Calculated properties

Crystal	Space group	System	Theory	Remark	Result	measured
GaIn3As2Sb2	Cm	-	DFT-PBEsol	-	elastic Debye temperature 226.2 K	-
CuAl2-type Ta2Ni	I4/mcm	+3% biaxial strain in the (001) plane	EAM (force field)	-	energy relative to the unstrained cell 23.40 meV/atom; mean in-plane stress, positive in tension 8.166 GPa	-
CdSn2ZnO4	Pm	-	DFT-PBEsol	-	hole mass (harmonic mean over directions) 0.629 m_e; shear modulus (Hill average) 30.21 GPa; Young's modulus (Hill average) 78.01 GPa; Poisson's ratio (Hill average) 0.291; longitudinal speed of sound in a polycrystal 3.963 km/s; transverse speed of sound in a polycrystal 2.151 km/s	-
Ir9NbTi2	P-3m1	-	PET-OMAD-S (machine-learned potential)	-	shear modulus (Hill average) 185.4 GPa; Young's modulus (Hill average) 459.8 GPa; highest zone-centre vibration of the computed cell 242.2 cm⁻¹; energy of mixing from TiIr3 and NbIr3 in the Pm-3m structure -6.347 meV/atom; Poisson's ratio (Hill average) 0.240; longitudinal speed of sound in a polycrystal 5.392 km/s	-
CuPN2	I-42d	+2.25% uniaxial strain along [110], other dimensions held	SG4	-	computed smallest direct gap 1.971 eV	-
HfCaN2	I41/amd	-	r²SCAN+rVV10	-	mean electron effective mass 0.17 electron masses	-
In2ScBN4	C2/m	-	RPA@r²SCAN	-	formation energy 0.06 eV per atom	-
Pt6AuAs	Fm-3m	-	DFT-PBEsol	-	bulk modulus 243 GPa	-
Cu3AgCl4	I-42m	-	DFT (r2SCAN)	-	mean electron effective mass 0.27 electron masses	-
Al3Ga2InP6	P-4m2	-	LAK	-	mean electron effective mass 0.54 electron masses	-
CuGeAsS	R3m	-	DFT (r2SCAN)	-	volume 20.0 Å³ per atom	-
Pd5ScSb	P4/mmm	on the lattice of ScPd5As	mBEEF	-	density of states within about 0.2 eV of the Fermi level 0.159 states/eV per atom	-
chalcostibite copper antimony disulfide	Pnma	-	rVV10	-	volume 21.8 Å³ per atom	volume = 20.69 Å³/atom (diffraction)
kesterite ZnAg2SiS4	-	-	optB88-vdW	-	volume 21.2 Å³ per atom	-
Rb2AsF5	I4mm	on the lattice of Cs2AsF5	hybrid DFT (HSE06)	-	computed band gap 6.14 eV	-
VKBr6	F-43m	-	DFT-PBEsol	-	shear modulus (Hill average) 2.08 GPa; Young's modulus (Hill average) 5.87 GPa; elastic constant C11 11.99 GPa; elastic constant C12 10.20 GPa; elastic constant C44 3.62 GPa; highest zone-centre vibration of the computed cell 207.8 cm⁻¹	-
chalcopyrite AlGaN2	-	-0.75% biaxial strain in the (001) plane	GLLB-SC	-	computed band gap 4.71 eV	-
SnZrFeLiO6	R3	-	OFR2	not the ground state; doubtful: the cell isn't fully relaxed	net magnetic moment 0.50 μB per atom	-
In2Cd2Ag2TeSe5	P1	-	mBEEF	doubtful: it includes the strain energy of another functional's geometry	formation energy -0.51 eV per atom	-
Sn8RhRu3	P422	+2% biaxial strain in the (100) plane	mTASK	-	density of states within about 0.4 eV of the Fermi level 0.478 states/eV per atom	-
AlTaHfC	P-6m2	-	DFT (r2SCAN)	-	density of states within about 0.2 eV of the Fermi level 0.319 states/eV per atom	-
Zn2SeTe	P3m1	-	GAM	-	elastic constant C13 18.99 GPa; elastic constant C33 83.86 GPa; elastic constant C44 19.18 GPa; Poisson's ratio (Hill average) 0.263; longitudinal speed of sound in a polycrystal 3.727 km/s; transverse speed of sound in a polycrystal 2.114 km/s	-
CsRb3Br3I	Amm2	-	DFT-PBEsol	-	mean electronic relative permittivity 2.680; long-wavelength refractive index (mean over directions) 1.637	-
AlGaCuTi	Pmmm	-	DFT (r2SCAN)	-	lowest optical phonon at the zone centre (negative if imaginary) 138.8 cm⁻¹; electron-phonon coupling constant λ 0.204; electrons' mean free path at 300 K 12.52 nm	-
KIBr2	R-3m	-	SevenNet-l3i5 (machine-learned potential)	-	elastic constant C11 6.58 GPa; elastic constant C12 4.96 GPa; elastic constant C13 7.66 GPa; elastic constant C33 19.04 GPa; elastic constant C44 0.24 GPa	-
Zn4Mg3O7	R3m	+3% biaxial strain in the (0001) plane	DFT (r2SCAN)	-	lattice constant a 3.322 Å; lattice constant c 53.90 Å; density 4.318 g/cm³; mean distance to the nearest neighbour 1.982 Å; shortest distance from Mg to its first shell of neighbours 1.982 Å; longest distance from Mg to its first shell of neighbours 2.010 Å	-
AlVCl6	R-3	-	DFT-PBEsol	-	energy of mixing from VCl3 and AlCl3 in the R-3c structure 21.30 meV/atom; Poisson's ratio (Hill average) 0.178; longitudinal speed of sound in a polycrystal 5.277 km/s; transverse speed of sound in a polycrystal 3.302 km/s; elastic Debye temperature 397.6 K	-
Al2GaInSb4	P-4m2	-	PBEsol+D3	-	hole mass (harmonic mean over directions) 0.105 m_e	-
ZrMg2S2O2	Cm	-	DFT (r2SCAN)	-	mean electron effective mass 1.52 electron masses	-
NiK2Sr2O2S2	I4/mmm	-	HISS	-	volume 19.8 Å³ per atom	-
Si4CGe3	Amm2	at 9 GPa	DFT (r2SCAN)	-	lattice constant a 3.636 Å; lattice constant b 7.273 Å; lattice constant c 10.31 Å; density 4.170 g/cm³; mean distance to the nearest neighbour 2.114 Å; shortest distance from Si to its first shell of neighbours 1.932 Å	-
Cd3CoO4	Pmmm	-	DFT (r2SCAN)	-	net magnetic moment 0.00 μB per atom	-